First-principles data

With r2SCAN, we obtain for the (001) surface of TaNiB2 in Pnma (12.2 Å film) a workfunction of 4.85 eV.
Calculations on ScInO₃ (scandium indium oxide) in No. 148 with r2SCAN+rVV10 yield a Debye temperature derived from elastic moduli of 536.9 K.
Calculations on the (100) surface of hafnium germanate in No. 65 (6.6 Å thick) with PW91 yield an electron affinity (EA) of 6.51 eV.
With SevenNet-0 (machine-learned potential), we obtain for the (110) surface of zinc blende indium monobismuthide (9.7 Å thick) a surface energy of 0.29 J/m2.
Calculations on a neutral Ti antisite on the Ru site (next to 2 Nb and 6 Ti) in intermetallic Ti₅NbRu₆ in No. 139 (24-atom supercell, elemental reference states) with PBEsol yield a formation energy E_f of 1.02 eV.
With LDA, we obtain for the (010) surface of GaAl₂As₃ (gallium aluminum arsenide) in No. 44 (6.1 Å thick) (remark: doubtful: it includes the strain energy of another functional's geometry) a surface energy of 0.97 J/m2.
Measurements on BaTaS3 (P63/mmc) find a volume of 23.31 Å³/atom (diffraction). With PBEsol, we obtain for BaTaS₃ (barium tantalum sulfide) in No. 194 a volume per atom of 22.6 Å3/atom.
With PBEsol, we obtain for the (100) surface of Au3In in Pmmn (4.7 Å film) a surface energy of 0.80 J/m2.
With PBEsol, we obtain for the (100) surface of intermetallic ScAu₂ in No. 139 (7.0 Å thick) a workfunction of 3.90 eV.
With PBE, we obtain for a neutral Te-site vacancy (site 2 of 3) in a sheet of Bi₂S₃Sb₂Te₃ (20-site supercell) (remark: doubtful) a workfunction of 5.31 eV.
Calculations on Bi2Sb2Se3Te3 in Cm with HSE06 yield a theoretical energy gap of 0.37 eV.
With PET-OMat-S (machine-learned potential), we obtain for Sc₅InN₆ (scandium indium nitride) in No. 12 a lowest zone-center optical phonon frequency (negative if imaginary) of 153.2 cm⁻¹.
With PBE+D3(BJ), we obtain for a 2D sheet of SSeZr in No. 156 (3-layer slab) a CBM effective mass of 0.43 m_0.
With r2SCAN+D3(BJ), we obtain for Ta2CN in P3m1 a density of states within about 0.4 eV of the Fermi energy of 0.492 states/eV per atom.
Calculations on the (010) surface of intermetallic Pd₂Al in No. 62 (4.1 Å thick) with PBE yield a workfunction of 4.66 eV.
Calculations on a neutral In-site vacancy (site 2 of 2) in YSc₅In₂N₈ (yttrium scandium indium nitride) in No. 160 (48-site supercell) with r2SCAN (remark: doubtful: the moment doesn't fit the electron count, so bands are partly filled on this k-mesh) yield a M_tot per cell of 1.625 μB and a maximum atom-resolved spin moment of 0.235 μB.
Calculations on the (100) surface of MnP-type nickel monosilicide in No. 62 (10.3 Å thick) with PBEsol yield a surface energy of 2.43 J/m2.
Measurements on SnO2 (P42/mnm) find an electron affinity of 4.45 eV. Calculations on the (0001) surface of stannic oxide in No. 152 (6.3 Å thick) with r2SCAN yield an electron affinity (EA) of 6.31 eV.
With RPBE, we obtain for a neutral Te-on-Se antisite (3-fold site) in a sheet of GeSb2Se2Te2 (28-atom cell) (remark: doubtful) a VBM depth below vacuum of 5.45 eV.
With WC, we obtain for TaV2Co6Ni3 in R-3m a density of states within about 0.4 eV of the Fermi energy of 0.869 states/eV per atom, an electron spin polarization in an energy window around E_F of -16.59 % and a maximum atom-resolved spin moment of 0.409 μB.
With r2SCAN, we obtain for a neutral Zr-site vacancy in CuPSiZr in No. 129 (32-site supercell) a density of states within about 0.4 eV of the Fermi energy of 0.242 states/eV per atom.
With PBE, we obtain for the (100) surface of matlockite-type SrFBr in P4/nmm (10.4 Å film) a VBM depth below vacuum of 5.94 eV.
With revPBE, we obtain for a 2D sheet of germanium monoselenide a CBM effective mass of 0.20 m_0.
When bulk NaCl (Fm-3m) is measured, the band gap is 9.0 eV (approximate, optical absorption). Calculations on the (110) surface of B1 table salt (8.1 Å thick) with HSE06@PBE yield a theoretical minimum direct energy gap of 5.600 eV.